Simulation summary

r2SCAN meta-GGA gives the (001) surface of W$_2$MoSi$_6$ [C2/m] (8.9 Å thick layer) a vacuum work function of 4.03 eV. DFT-LDA predicts that the (110) surface of TiTaGe$_2$Si$_2$ [F222] (4.2 Å thick layer) has a vacuum work function of 4.67 eV. GGA-PBEsol predicts that the (010) surface of ScVB$_2$ [P2$_1$/m] (9.2 Å thick layer) has a vacuum work function of 3.62 eV. PBE+D3(BJ) predicts that a 2D form of TiS$_2$ [P-3m1] (3-layer slab) has a vacuum work function of 5.83 eV. GGA-PBEsol predicts that the (10-10) surface of ZrNbC2 [R-3m] (4.6 Å film) has a vacuum work function of 4.08 eV. GGA-PBEsol predicts that the (101) surface of RbFe$_2$Bi$_2$ [I4/mmm] (10.5 Å thick layer) has a vacuum work function of 3.00 eV. GGA-PBE gives the (0001) surface of ReRu$_3$ [P6$_3$/mmc] (4.3 Å thick layer) a vacuum work function of 4.92 eV. GGA-PBE predicts that the (100) surface of CoNiSi$_2$ [P2$_1$] (8.9 Å thick layer) has a vacuum work function of 4.93 eV. GGA-PBEsol predicts that the (110) surface of zinc-blende InBi (11.8 Å thick layer) has a vacuum work function of 4.10 eV. r2SCAN meta-GGA predicts that the (11-20) surface of Au$_3$AgIn [P3m1] (4.6 Å thick layer) has a vacuum work function of 4.74 eV. GGA-PBE predicts that the (110) surface of Rh (13.4 Å thick layer) has a vacuum work function of 4.38 eV. In the lab, the (110) surface of Rh (Fm-3m) shows a work function of 4.8 eV ((110) face). GGA-PBEsol predicts that the (100) surface of PdNiGe$_2$ [Pmn2$_1$] (7.0 Å thick layer) has a vacuum work function of 4.60 eV. optB88-vdW predicts that a $\mathrm{Sb_{P}}$ center (4-fold site) in a sheet of PTaC$_2$ (substituted fraction x = 1/8) (remark: doubtful) has a vacuum work function of 5.60 eV. GGA-PBEsol gives the (111) surface of L12 TiCo$_3$ [Pm-3m] (4.1 Å thick layer) a vacuum work function of 4.66 eV. DFT-LDA predicts that the (100) surface of KNi$_2$Se$_2$ [I4/mmm] (3.9 Å thick layer) has a vacuum work function of 4.63 eV. GGA-PBE predicts that the (100) surface of orthorhombic OsB$_2$ [Pmmn] (4.3 Å thick layer) has a vacuum work function of 5.04 eV. GGA-PBEsol predicts that the (100) surface of AlBP$_2$ [C2/m] (11.7 Å thick layer) has a vacuum work function of 5.31 eV. rev-vdW-DF2 predicts that the (001) surface of ZrPtSi [Pnma] (7.5 Å film) has a vacuum work function of 4.22 eV. GGA-PBE gives the (110) surface of BaSrPt$_2$Sb$_6$ [Amm2] (8.0 Å thick layer) a vacuum work function of 3.68 eV. GGA-PBE predicts that the (111) surface of Au (14.1 Å thick layer) has a vacuum work function of 5.11 eV. Measurements on it find a work function of 5.31 eV (fcc, (111) face). GGA-PBE gives a (0001) film of Cu2Al3 (about 10 Å thick, with Ir for the outermost Al) a vacuum work function of 4.77 eV. WC predicts that a (10-10)-oriented film of Re$_3$Co (about 9 Å thick, with tungsten in place of the outermost rhenium) has a vacuum work function of 4.31 eV. r2SCAN meta-GGA predicts that the (010) surface of Mg$_2$CdZnO$_4$ [Amm2] (4.0 Å thick layer) has a vacuum work function of 4.87 eV. GGA-PBEsol predicts that the (001) surface of rock-salt ScBi [Fm-3m] (12.0 Å thick layer) has a vacuum work function of 4.24 eV.